DFT results

compound; symmetry; system; observed; theory; theoretical Eg^dir [eV]
RbNa5S6 (rubidium sodium sulfide); Amm2, no. 38; biaxial ε∥ = -1.5%, (010) plane; -; HSE06; 2.892
Sn3N4 (tin nitride); I-43d, no. 220; -; Sn3N4 (Fd-3m): band gap 1.6 eV (powder, soft X-ray absorption and emission spectroscopy); HSE06@PBE; 1.036
InGa2ScN4; P3m1; -0.5% uniaxial strain along [0001]; -; PBEsol; 1.139
HfSiN2O; Cm, no. 8; -; -; PBE0; 5.204